Computed values

With r²SCAN+U linear response, Monte Carlo, we obtain for orthorhombic V4O9(OH) (Aem2) (transition: Néel) a Néel point calculated by the linear-response method of 9.0 K. With r²SCAN+U linear response, Monte Carlo, we obtain for CaCuO2 (P4/mmm) (transition: Néel) a Néel point calculated by the linear-response method of 308 K. As measured, SrTcO3 (Pm-3m) has a Néel temperature of 1023 K. With r²SCAN linear response, Monte Carlo, we obtain for SrTcO3 (Pnma) (transition: Néel) a Néel point calculated by the linear-response method of 793 K. Calculations on NiFe2O4 (Pma2) (transition: Néel) with r²SCAN+U linear response, Monte Carlo yield a Néel point calculated by the linear-response method of 618 K. Calculations on SmCrS3 (Pnma) with r²SCAN linear response, Monte Carlo yield a Néel point calculated by the linear-response method of 136 K. In experiments on MnN (θ, tetragonally distorted rocksalt, I4/mmm), the Néel temperature is 650 K (approximate, nitrogen-deficient sample). Calculations on hexagonal manganese mononitride (P6_3/mmc) with r²SCAN linear response, Monte Carlo yield a Néel point calculated by the linear-response method of 1082 K. With r²SCAN linear response, Monte Carlo, we obtain for orthorhombic CeMnFeB6 (Imm2) (transition: Néel) a Néel point calculated by the linear-response method of 729 K. With r²SCAN linear response, Monte Carlo, we obtain for monoclinic LaOsO4 (P2_1/c) a Néel point calculated by the linear-response method of 369 K.